DFT results

Compound, Space group, Case, Functional, Remark, Atomic volume [Å³ per atom], observed
O5SnW, I4mm, P = 12 GPa, r2SCAN meta-GGA, -, 17, -
Au2NiPdSn4, P-3m1, -, MACE-MPA-0 (machine-learned potential), -, 21, -
Hf6Mo4NiZr3, P6_3/mmc, -, DFT (PBE), -, 20, -
antifluorite K2PtCl6, Fm-3m, -, DFT-LDA, -, 23, "volume 25.18 Å³/atom (98 K, diffraction)"
O6RuSr2Ti, P4/mmm, (001) plane strained biaxially by -0.75%, PET-OMAD-S (machine-learned potential), -, 12, -
Al10NbTi, R-3, -, DFT (PBEsol), -, 16, -
C3GeSi4, P-43m, -, MACE-MPA-0 (machine-learned potential), -, 13, -
CoHf3NiSi3, Amm2, -, SevenNet-0 (machine-learned potential), -, 15, -
O6Pb2SiZr, P4mm, -, MACE-MPA-0 (machine-learned potential), -, 13, -
D022 VAl3, I4/mmm, +1.2% biaxial strain in the (001) plane, PET-MAD-S 1.6 (machine-learned potential), -, 15, -
BaTiGe, P4/nmm, -1.6% biaxial strain in the (001) plane, SevenNet-l3i5 (machine-learned potential), -, 31, -
Al3As4In5P4, Cm, -, SevenNet-l3i5+D3(BJ) (machine-learned potential), -, 25, -
hexagonal LiSbZn, P6_3mc, -, DFT (PBEsol), -, 20, -
TaNbW2O8, Pm, +1% uniaxial strain along [001], r2SCAN meta-GGA, -, 11, -
C2MoSi, R3m, -, DFT (PBE), -, 12, -
F4Li3Mn3O4, C2/m, -, PBE+U, -, 11, -
fluorite-type H2Lu, -, -, rev-vdW-DF2, -, 10, volume 10.62 Å³/atom (diffraction)
antiferroelectric orthorhombic HfO3Pb, -, uniaxially strained by +1% along [010], DFT (PBE), -, 14, "unstrained HfO3Pb (Pbam): volume 14.10 Å³/atom (100 K, diffraction)"
GeSe, Cmcm, -, DFT-LDA, -, 21, GeSe (Pnma): volume 22.91 Å³/atom (diffraction)
BrCs2F6Se, Fm-3m, -, DFT (PBEsol), -, 22, -
wurtzite ZnO, P63mc, -, PET-OMAD-S (machine-learned potential), -, 12, volume 11.80 Å³/atom (diffraction)
CoFeLi2P2, P-4m2, -, DFT (PBE), -, 13, -
Ca2SnTeO6, C2/m, -, DFT (PBE), -, 14, -
SnPdSe4, P2/m, -, vdW-DF, doubtful: it relaxed to a cell whose proportions differ from the given one's by over 8%, 27, -
wurtzite ZnTe, P63mc, -1.5% biaxial strain in the (0001) plane, PBE+D3(BJ), -, 28, unstrained ZnTe (P63mc): volume 27.59 Å³/atom (diffraction)
rock-salt OSm, -, P = 6 GPa, SevenNet-l3i5 (machine-learned potential), -, 15, OSm (Fm-3m) at ambient pressure: volume 15.52 Å³/atom (diffraction)
Na2S, P6_3/mmc, -, DFT (PBEsol), -, 20, Na2S (Fm-3m): volume 23.39 Å³/atom (diffraction)
MgZn2Te3, Imm2, -, DFT (PBEsol), -, 30, -
Cr3Li2O8Te, R-3m, -, DFT (PBEsol), -, 11, -
AlInNSb, Pmm2, -, PET-OMat-S (machine-learned potential), doubtful: it relaxed to a cell whose proportions differ from the given one's by over 8%, 22, -
RhRu5, C2/m, (001) plane strained biaxially by +1.6%, PET-OMat-S (machine-learned potential), -, 14, -
face-centered cubic Pd, -, (110) plane strained biaxially by -1%, GFN1-xTB (tight binding), -, 16, unstrained Pd (Fm-3m): volume 14.75 Å³/atom (diffraction)